## rocksalt ZrC in Fm-3m
AM05 results
electronic DOS in a window of about ±0.4 eV centered on the Fermi energy: 0.166 states/eV per atom

## SrCd2Si2 in I4/mmm
PET-OMAD-S (machine-learned potential) results
formation energy from the elements: -0.27 eV per atom

## InP, uniaxial [111] strain of +1%
GGA-PBEsol results
K0: 65 GPa
experimental value: unstrained InP (F-43m): bulk modulus = 71 GPa (from measured elastic constants)

## zinc-blende GaP in F-43m
PBEsol on HSE06 bands with spin–orbit coupling results
300 K electron mobility averaged over x, y and z: 278.6 cm2/V·s
mean mobility of electrons parallel to the strained plane at T = 300 K: 278.6 cm2/V·s
μn (300 K, normal to strain plane): 278.6 cm2/V·s
isotropically averaged hole mobility (T = 300 K): 237.0 cm2/V·s
hole mobility at 300 K averaged over directions in the strained plane: 237.0 cm2/V·s
hole mobility perpendicular to the strained plane at 300 K: 237.0 cm2/V·s
experimental value: electron mobility = 160 cm²/(V s) (zincblende, 300 K, donor density about 1e17 cm-3), hole mobility = 150 cm²/(V s) (300 K, handbook's upper value for pure samples)

## Sc2GaN3 in Immm
DFT-LDA results
atomic volume: 10.4 A^3/atom

## Nb, at 3 GPa
GGA-PBEsol results
electronic DOS in a window of about ±0.2 eV centered on the Fermi energy: 1.471 states/eV per atom
average Fermi velocity: 5.776 10⁵ m/s
orientationally averaged unscreened plasma frequency: 9.529 eV
direction-averaged ρλ: 3.801 10⁻¹⁶ Ω m²
experimental value: Nb (Im-3m) at ambient pressure: plasma energy = 7.91 eV (from infrared Drude fit, optical), product of resistivity and mean free path = 3.7 10⁻¹⁶ Ω m² (the empirical constant of Goodman and Kuhn)

## β-brass (CuZn) in Pm-3m, -2% biaxial strain in the (111) plane
r²SCAN results
ab-plane ρ × λ: 6.973 10⁻¹⁶ Ω m²
ρλ along the c-axis: 7.056 10⁻¹⁶ Ω m²

## A15 Ta3Sb
DFT-LDA results
electronic DOS in a window of about ±0.4 eV centered on the Fermi energy: 0.505 states/eV per atom